GeSiCSn [P3m1, no. 156], neutral germanium on the silicon site (Ge_Si), supercell of 36 atoms / PBE / mean outward NN displacement Δr around the defect: 0.058 angstrom / largest host-atom relaxation distance: 0.063 angstrom
Mn3CdLi2O8 [R-3m, no. 166], beryllium-on-lithium substitution (Be_Li), substitution level 1/4 / r2SCAN (remark: doubtful: the moment doesn't fit the electron count, so bands are partly filled on this k-mesh) / net magnetic moment of the simulation cell (spin only): 18.82 Bohr magnetons / maximum spin magnetic moment on a single atom: 2.806 Bohr magnetons
In2Ga4SeS5 [Cm], sheet, 2 layers / r2SCAN+D3(BJ) (remark: doubtful) / EA: 4.01 eV
Sb2Te3 [R-3m, no. 166], freestanding sheet, 2 layers thick / LDA / valence band maximum below the vacuum level: 4.08 eV
orthorhombic NiGe [Pnma], (010) surface, 5.2 Å film / LDA / calculated band gap: 0.00 eV
ZnMg2O3 [Immm, no. 71], (0 0 1) surface plane, 9.1 Å thick layer / PW91 / E_surf: 2.21 J/m^2
Ba2ScTaS6 [R-3], (11-20) surface, 3.5 Å film / WC (remark: doubtful: the gap is so narrow that the bands may be crossed or inverted) / calculated direct band gap: 0.072 eV
pyrite PdSe2, (0 1 0) surface plane, 9.4 Å thick layer / revPBE (remark: doubtful) / density of states within about 0.2 eV of the Fermi energy: 0.473 states/eV per atom
AlRe2B2 [Cmmm, no. 65] / PET-MAD-S 1.6 (machine-learned potential) (remark: without LO-TO splitting) / maximum zone-center phonon frequency (no LO-TO splitting): 777 cm^-1
Hf2Te3S3 [Pm, no. 6], freestanding sheet, 3 layers thick / PBE+D3(BJ) (remark: doubtful) / vacuum work function: 4.67 eV
Al3ScZnMgO8 [R3m, no. 160] / PBEsol / formation energy: -2.95 eV/atom
ZrHfS2Se2 [Cm, no. 8], freestanding sheet, layer number N = 1 / r2SCAN (remark: doubtful) / EA: 5.14 eV
TiTaNbC3 [P3m1] / r2SCAN / formation energy: -0.86 eV/atom
HgCd7Se6Te2 [Amm2, no. 38], arsenic-on-selenium substitution (As_Se) (site 4 of 4), substitution level 1/12 / PBEsol / calculated HOMO-LUMO energy gap ΔEHL: 0.000 eV
rock-salt ZrN [Fm-3m, no. 225] / PBE / volume per atom: 12.0 Å³ per atom [expt.: volume = 11.99 Å³/atom (diffraction)]
B2CTe [R3m, no. 160], freestanding sheet, layer number N = 1 / PBEsol (remark: doubtful) / vacuum work function: 3.12 eV
Hf3N2O3 [Cmcm, no. 63], carbon-on-nitrogen substitution (C_N), 12.5% C doping / r2SCAN (remark: doubtful) / net magnetic moment of the simulation cell (spin only): 1 Bohr magnetons / maximum spin magnetic moment on a single atom: 0.441 Bohr magnetons
GaInN2 [P3m1, no. 156], (11-20) surface plane, 6.7 Å thick layer / PBE+D3(BJ) (remark: doubtful: it includes the strain energy of another functional's geometry) / E_surf: 1.66 J/m^2
TaTi3Si3Ge [Pmm2], under -1.2% of biaxial strain in the (001) plane (on the ordered crystal's own axes) / LDA / density of states within about 0.4 eV of the Fermi energy: 0.586 states/eV per atom
Pb3C2Ge [P3m1, no. 156], (11-20) surface plane, 8.0 Å thick layer / r2SCAN / EA: 4.22 eV
NbVO5 [Cm] / r2SCAN / a-axis lattice constant: 12.28 angstrom / unit-cell edge length b: 3.702 angstrom / unit-cell edge length c: 4.035 angstrom
In, (001) film, about 7 Å thick / r2SCAN / density of states within about 0.2 eV of the Fermi energy: 0.518 states/eV per atom
LuY2LaO6 [P3m1, no. 156], magnesium-on-lutetium substitution (Mg_Lu), substitution level 1/4 / vdW-DF / calculated largest gap near EF: 4.112 eV / calculated HOMO-LUMO energy gap ΔEHL: 0.000 eV
MoW2 [P-3m1, no. 164] / LDA / density of states within about 0.2 eV of the Fermi energy: 0.512 states/eV per atom / mean Fermi speed: 7.979 10⁵ m/s
Al4TaTi [Amm2, no. 38], (0 1 0) surface plane, 7.8 Å thick layer / LDA / vacuum work function: 4.50 eV
Sc2YN3 [Immm, no. 71] / PBEsol / a-axis lattice constant: 3.247 angstrom / unit-cell edge length b: 4.627 angstrom / unit-cell edge length c: 9.768 angstrom / ρ: 4.997 g/cm^3 / ⟨dNN⟩: 2.254 angstrom / minimum distance between any two atoms: 2.225 angstrom
Tl2O [R-3m, no. 166], freestanding sheet, 2 layers thick / LDA / EA: 4.30 eV
Sn3ZnO4 [I4mm, no. 107], gallium-on-zinc substitution (Ga_Zn), substitution level 1/4 / PBE+D3(BJ) / calculated HOMO-LUMO energy gap ΔEHL: 0.194 eV
BiSbSe2Te [R3m, no. 160], freestanding sheet, 2 layers thick / MACE-MPA-0+D3(BJ) (machine-learned potential) / cleavage energy Ecl: 0.40 J/m^2
Ga2In4As3Sb3 [Cm, no. 8] / PET-MAD-S 1.6 (machine-learned potential) / volume per atom: 29.6 Å³ per atom
SnZnCu2SSe3 [Cm, no. 8] / PBEsol / calculated HOMO-LUMO energy gap ΔEHL: 0.022 eV
In2TeSe [Cm, no. 8] / rev-vdW-DF2 / formation energy: -0.38 eV/atom